DFT results

MACE-MPA-0 (machine-learned potential) run on TlLiCd3O4 in Cm finished: mean atomic volume = 16 Å³/atom
DFT-PBEsol run on Hf3Co2In3 in P-62m finished: mean atomic volume = 18 Å³/atom
HSEsol run on HfZrPd3Ag in Imm2 finished: mean atomic volume = 17 Å³/atom
DFT-PBEsol run on BeZn2SeTe2 in Imm2 finished: mean atomic volume = 24 Å³/atom
DFT (LDA) run on ordered Ti2CS0.5Se0.5 in P-6m2 finished: mean atomic volume = 12 Å³/atom
HISS run on SbRh3 in Pm-3m, biaxially strained by -1.2% in the (001) plane finished: mean atomic volume = 14 Å³/atom
DFT-PBEsol run on rhombohedral Sb in R-3m finished: mean atomic volume = 30 Å³/atom [expt.: volume 30.20 Å³/atom (diffraction)]
r²SCAN+D3(BJ) run on SrOCl in C2/m (remark: doubtful: it relaxed to a cell whose proportions differ from the given one's by over 8%) finished: mean atomic volume = 20 Å³/atom
PET-OMat-S (machine-learned potential) run on MgSc2O4 in R3m finished: mean atomic volume = 12 Å³/atom
DFT-PBEsol run on La3BiO3 in C2/m finished: mean atomic volume = 22 Å³/atom
DFT-PBEsol run on TiNb2N3 in P63/mmc finished: mean atomic volume = 10 Å³/atom
DFT-r2SCAN run on ZrTa2AlC2 in P63/mmc finished: mean atomic volume = 14 Å³/atom
DFT-PBEsol run on Au3AgZn4 in R-3m finished: mean atomic volume = 15 Å³/atom
DFT-r2SCAN run on In3Ga4P4As3 in R3m finished: mean atomic volume = 24 Å³/atom
DFT (LDA) run on ScGa in P21/m finished: mean atomic volume = 19 Å³/atom [expt.: ScGa (Cmcm): volume 19.98 Å³/atom (diffraction)]
mBEEF run on Hf2WAl3 in R-3m finished: mean atomic volume = 17 Å³/atom